MS2 run on CsCl-type CsBr (remark: doubtful) finished: hole mass (harmonic mean over directions) = 1.377 m_e
GGA-PBEsol run on Mn2ZrTiO6 (R3, No. 146) finished: density = 5.159 g/cm³, mean distance to the nearest neighbour = 1.985 Å, lattice constant a = 5.225 Å, lattice constant c = 14.09 Å, mean distance from the Ti site to its 6 nearest neighbours = 1.992 Å
LDA run on In (Pm-3m, No. 221) finished: density of states within about 0.2 eV of the Fermi level = 0.505 states/eV per atom, mean Fermi velocity = 13.78 10⁵ m/s
GW (G₀W₀@PBE) run on WMoTe4 (P-6m2, No. 187), under 3 GPa pressure finished: computed band gap = 0.8 eV
GGA-PBEsol run on MoZr2TiSi8 (Amm2, No. 38), shear strain of +1.2% between the [100] and [001] directions finished: density of states within about 0.4 eV of the Fermi level = 0.452 states/eV per atom, energy relative to the unstrained cell = 0.688 meV/atom, shear stress = 1.224 GPa
HSEsol run on ZrTiO4 (I-4m2, No. 119), [110] axis strained uniaxially by +2.4% finished: computed band gap = 3.7 eV [measured: unstrained ZrTiO4 (alloy, Pbcn): band gap = 3.65 eV (diffuse reflectance at room temperature)]
SevenNet-l3i5 (machine-learned potential) run on Zr2V2GeSi (P4mm, No. 99) (remark: without LO-TO splitting) finished: top optical phonon = 328 cm⁻¹
GGA-PBE run on K2CuF4 (C2/m, No. 12) finished: density = 3.254 g/cm³, mean distance to the nearest neighbour = 2.206 Å, lattice constant a = 11.45 Å, lattice constant b = 3.424 Å, lattice constant c = 6.470 Å, β of the conventional cell = 118.8 ° [measured: K2CuF4 (tetragonal): density = 3.31 g/cm³ (298 K, X-ray density)]
GGA-PBE run on NiGa2O4 (R3m), +2.25% uniaxial strain along [0001] finished: volume = 11 Å³ per atom
PET-OMat-S (machine-learned potential) run on TaNbCN (R3m, No. 160) finished: volume = 11 Å³ per atom
PET-OMat-S (machine-learned potential) run on In2PAs (P3m1, No. 156), [0001] axis strained uniaxially by -1% finished: volume = 28 Å³ per atom
GGA-PBE run on Mg3GaN (Pm-3m, No. 221) finished: Poisson's ratio (Hill average) = 0.211, longitudinal speed of sound in a polycrystal = 6.639 km/s, transverse speed of sound in a polycrystal = 4.020 km/s, elastic Debye temperature = 522.3 K
GGA-PBEsol run on K2TaSbO6 (Fm-3m, No. 225) finished: bulk modulus = 182 GPa
MACE-MPA-0+D3(BJ) (machine-learned potential) run on ZnCdTe2 (P-4m2, No. 115), under 3 GPa pressure finished: volume = 30 Å³ per atom
PET-OMAD-S (machine-learned potential) run on Zn4TeSSe2 (P3m1, No. 156), -1% isotropic strain within the (0001) plane finished: volume = 23 Å³ per atom
GGA-PBEsol run on FeCoNi (Imm2, No. 44), [100] axis strained uniaxially by -2% finished: lattice constant a = 2.393 Å, lattice constant b = 3.560 Å, lattice constant c = 7.442 Å, density = 9.086 g/cm³, mean distance to the nearest neighbour = 2.393 Å, shortest distance from Co to its first shell of neighbours = 2.393 Å
LDA run on VMo2CrN4 (P-3m1, No. 164) finished: density = 8.174 g/cm³, mean distance to the nearest neighbour = 2.070 Å, lattice constant a = 2.779 Å, lattice constant c = 10.65 Å, mean distance from the V site to its 6 nearest neighbours = 2.072 Å
GFN1-xTB (tight binding) run on WNb2ReS8 (Pmm2, No. 25), -2% isotropic strain within the (001) plane (remark: doubtful: it relaxed to a cell whose proportions differ from the given one's by over 8%) finished: density of states within about 0.4 eV of the Fermi level = 0.424 states/eV per atom, energy relative to the unstrained cell = 5.724 meV/atom, mean in-plane stress, positive in tension = -3.118 GPa
r2SCAN+D3(BJ)-ATM run on ScInO3 (R3c, No. 161) finished: lowest optical phonon at the zone centre (negative if imaginary) = 146.6 cm⁻¹
PW91 run on CaCd2AsBi (P3m1, No. 156) finished: density of states within about 0.2 eV of the Fermi level = 0.049 states/eV per atom
PBE+D3(BJ) run on Pd3P2S8 (P-3m1), -3% uniaxial strain along [1-100] finished: static permittivity = 8
MACE-MPA-0 (machine-learned potential) run on Zn3O4 (Fd-3m), +1.2% biaxial strain in the (111) plane finished: energy relative to the unstrained cell = 1.956 meV/atom, mean in-plane stress, positive in tension = 2.320 GPa
GGA-PBE run on TiTaAl4 (Amm2, No. 38), +1% isotropic strain within the (010) plane finished: longest distance from Ta to its first shell of neighbours = 3.049 Å, strain normal to the (010) plane = -0.732 %
GGA-PBE run on BiSbO2Se2 (Cmmm, No. 65) finished: density of states within about 0.2 eV of the Fermi level = 0.482 states/eV per atom
r2SCAN+D4 run on Zn3In2S6 (P3m1, No. 156), +1.2% isotropic strain within the (0001) plane finished: volume = 22 Å³ per atom [measured: unstrained Zn3In2S6 (P3m1): volume = 22.29 Å³/atom (diffraction)]
GGA-PBEsol run on Bi2RuAlO6 (Fm-3m, No. 225) finished: density of states within about 0.2 eV of the Fermi level = 0.439 states/eV per atom, spin polarisation near the Fermi level = -17.34 %
GGA-PBEsol run on FeNiO2 (C2/m, No. 12) (remark: doubtful: it includes the strain energy of another functional's geometry) finished: energy of formation = -0.8 eV per atom
WC run on AlB2-type NbB2 (P6/mmm) finished: density of states within about 0.2 eV of the Fermi level = 0.342 states/eV per atom, mean Fermi velocity = 8.162 10⁵ m/s
HSE run on brookite TiO2 (Pbca, No. 61) finished: computed band gap = 3.8 eV [measured: band gap = 3.0 eV (brookite)]
GGA-PBEsol run on orthorhombic MgSiN2, [010] axis strained uniaxially by -1.2% finished: volume = 11 Å³ per atom
optB88-vdW run on PbPtS4 (P-3m1, No. 164) (remark: without LO-TO splitting) finished: top optical phonon = 305 cm⁻¹
GGA-PBEsol run on Ta5W5N12 (P321), +4.5% shear strain between [11-20] and [1-100] finished: computed band gap = 0.0 eV